Simulation summary

PET-OMat-S (machine-learned potential) predicts that TaV₂Nb₂Si₁₀ (I4/mmm) (at 7.5 GPa) has an average volume per atom of 13.5 A^3/atom. MACE-MPA-0 (machine-learned potential) gives SnAl2C (R-3m) a K_0 of 82 GPa. OFR2 predicts that CrTiN₂ (Cm) has a net magnetization of 0.00 μ_B/atom. r²SCAN gives SrTa₂O₆ (C2/m) an electron band mass of 1.15 m₀. EAM (force field) gives Pd5Cu (P4/mmm) an average volume per atom of 14.3 A^3/atom. PBEsol predicts that Sr2LaTaO6 (C2/m) (-2% biaxial strain in the (001) plane) has a hole conductivity effective mass (directional harmonic mean) of 2.829 m₀, an E(ε) − E(0) of 6.732 meV per atom and a mean biaxial stress (tension positive) of -3.488 GPa. PET-OMAD-S+D3(BJ) (machine-learned potential) predicts that CBr4 (I-42m) (at 3 GPa) has an average volume per atom of 22.6 A^3/atom. As measured, CBr4 (C2/c) at ambient pressure has a volume of 31.88 Å³/atom (diffraction). PET-OMat-S (machine-learned potential) gives Ir2CoPtSi2 (P3m1) an average volume per atom of 13.5 A^3/atom. PBEsol predicts that Hf₃Ti₂In₃ (Immm) has a min. optical phonon freq. at Γ (imag. as negative) of 76.56 1/cm. r²SCAN predicts that Te₂SeSO₈ (Cm) (-2.4% uniaxial strain along [100]) has a calculated energy band gap of 3.28 eV. PET-OMAD-S (machine-learned potential) gives ScInGaAlAs4 (Pm) an average volume per atom of 25.3 A^3/atom. rev-vdW-DF2 predicts that CTe₂ (P4₂/mnm) has a hole conductivity effective mass (directional harmonic mean) of 0.456 m₀. r2SCAN+SOC predicts that ScZr₄TiGe₄ (P4/m) has an average volume per atom of 19.0 A^3/atom. HSE06 gives Hf₄FeIr₃ (I4/mmm) a net magnetization of 0.28 μ_B/atom. HSE06+BSE predicts that LiAg₂MoO₃F₃ (R3) has an E_b (lowest direct exciton) of 1.261 eV, an E_X (lowest bright state) of 2.635 eV and a real part of the complex refractive index at 589 nm with excitonic effects of 2.085. PET-MAD-S 1.6 (machine-learned potential) gives Ta₄Ge₃P (R3̄m) (remark: without LO-TO splitting) a top zone-centre optical mode of 415 1/cm.